First-principles data

Crystal; Symmetry; Case; Theory; Remark; Result; observed
(NF₃)₂·HF; C2, no. 5; -; r2SCAN+rVV10; -; E_f -0.75 eV/atom; -
Bi2Ti2O7; P41212; -; HSE06, on the structure from r2SCAN+rVV10; -; high-frequency dielectric constant (HSE06) 6.06; -
Br3 O1 Ta1; P4₂/mnm, no. 136; -; hybrid DFT (HSE06); -; calculated energy band gap 3.32 eV; -
La2 Mo2 Nb1 O12 Tl1; P-1, no. 2; -; DFT (r2SCAN); -; volume per atom 15.2 Å³/atom; -
Na7 Sc1 Se2; R-3m, no. 166; -; DFT (r2SCAN); -; volume per atom 32.9 Å³/atom; -
(NH4)2K10LiZn6RhF28; P1; -; r2SCAN+rVV10; -; E_f -2.42 eV/atom; -
Al1 La1 O6 Te1; P312, no. 149; (11-22) surface plane; DFT (r2SCAN); -; surface energy γ 1.27 J/m²; -
Be4 C5 Hf3; R-3m, no. 166; -; DFT (r2SCAN); -; resistivity ρ at 300 K 18.4 μΩ·cm; -
LaFeSi3; I4mm; -; isotropic Eliashberg theory in r2SCAN; -; isotropic Eliashberg T_c 0.1 K; -
FeTiTe; F-43m; -; DFT (r2SCAN); -; "modulus of rigidity (G) 83 GPa; modulus of elasticity 212 GPa"; -
Al6 N7 Sc1; P6₃, no. 173; -; DFT (r2SCAN); -; bulk modulus 199 GPa; -
Ga4 Hf1 Mg3 Ni8; Pm-3m, no. 221; -; r2SCAN, Reuss's bound at 300 K; -; Reuss bulk modulus K_R at 300 K (r2SCAN) 135.3 GPa; -
Sn(C₂H₆)(HF)₂F₂·2H₂O; P1, no. 1; -; r2SCAN+rVV10; -; calculated energy band gap 5.12 eV; -
F8 H4 K6 Mg3; I-4m2, no. 119; -; DD-RSH-CAM; -; calculated energy band gap 7.37 eV; -
Al3 Ge2 Re1 Ru2; P4mm, no. 99; (1 1 0) surface plane; DFT (r2SCAN); -; electron work function 4.55 eV; -
delafossite CuFeO2; R-3m; -; HSE06, on the structure from r2SCAN+U, of the electrons alone, at long wavelengths; -; "refractive index from the HSE06 hybrid functional 2.496; HSE06-calculated refractive-index anisotropy Δn 0.205"; -
Pd2 V1; Immm, no. 71; -; DFT (r2SCAN); -; E_f -0.31 eV/atom; -
half-Heusler ZrRuTe; -; temperature: 900, bands: hse06, carriers: holes, doping: 19; strained cells' levels (r2SCAN, without spin-orbit coupling); -; deformation potential E_def of the valence band 1.3 eV; -
As1 Ni2 Sb1; Pmmn, no. 59; -; DFT (r2SCAN); -; bulk modulus 134 GPa; -
Cs1 In1 Si7 Te12; P1, no. 1; -; hybrid DFT (HSE06); -; calculated energy band gap 2.46 eV; -
Ba2 O6 W1; P2₁/c, no. 14; -; G₀W₀@r2SCAN (with r2SCAN's spin-orbit coupling added); -; "minimum vertical band gap from one-shot GW with spin-orbit coupling 5.05 eV; calculated minimum direct gap minus fundamental gap from G0W0 with spin-orbit coupling 0.00 eV"; -
Al1 Ga2 Ni3; P-6m2, no. 187; -; DFT (r2SCAN); -; E_f -0.44 eV/atom; -
α-Al2S3; P61; -; DD-RSH-CAM; -; calculated energy band gap 4.75 eV; band gap = 4.1 eV
Mo1 Te2 Zr6; P-62m, no. 189; -; r2SCAN+rVV10; the magnetic order is undecided; net spin moment 0.13 μ_B/atom; -
Te1 Tl1; R3m, no. 160; -; r2SCAN+rVV10; -; volume per atom 37.1 Å³/atom; Te1 Tl1 (I4/mcm): volume = 32.37 Å³/atom (diffraction)
Al2 Mg1 Te4; I-4, no. 82; -; HSEsol, of the electrons alone, at long wavelengths; -; "optical birefringence 0.033; refractive index n 2.524"; -
C1 O4 Si1; I-4, no. 82; (1 0 0) surface plane; r2SCAN+rVV10; -; surface energy γ 1.19 J/m²; -
La4 O5 Te1; I-4m2, no. 119; -; DFT (r2SCAN); -; "modulus of rigidity (G) 39 GPa; modulus of elasticity 102 GPa"; -
As1 Sb3 Sn2 Zn2; C2, no. 5; -; r2SCAN+rVV10; -; net spin moment 0.00 μ_B/atom; -
Al1 Ga3 P4; P-43m, no. 215; -; hybrid DFT (HSE06); -; "HSE06 BTE lattice thermal conductivity κ_L in the best-conducting direction at 300 K 62.15 W/(m·K); increase in lattice thermal conductivity on isotopic purification at 300 K (HSE06) 3.5 %"; -
Ti2Fe2Ir2ZnSi; R-3m; -; DFT (PBEsol); -; E_f -0.68 eV/atom; -
Ag2ZnGeTe4; I-42m; -; Boltzmann equation in r2SCAN+rVV10; without scattering by electrons; "κ_L anisotropy (max/min) at 300 K from the r²SCAN phonon BTE 1.50; smallest principal value of the lattice thermal conductivity tensor at 300 K from the Boltzmann transport equation with r²SCAN 1.04 W/(m·K); direction-averaged lattice contribution to the thermal conductivity at 300 K from Boltzmann transport theory at the r2SCAN level 1.38 W/(m·K)"; -